Calculations on Hf3ZrSi4 [Pm] with r²SCAN yield a volume per atom of 17 A^3/atom. With r²SCAN, we obtain for Ti6Al2O [P-3m1] a volume per atom of 15 A^3/atom. Calculations on Pr2Fe2Si2C [C2/m] with r²SCAN yield a volume per atom of 18 A^3/atom. With r²SCAN, we obtain for Th7Ni3 [P63mc] a volume per atom of 26 A^3/atom. Measurements on Th7Ni3 (P63mc) find a volume of 26.23 Å³/atom (diffraction).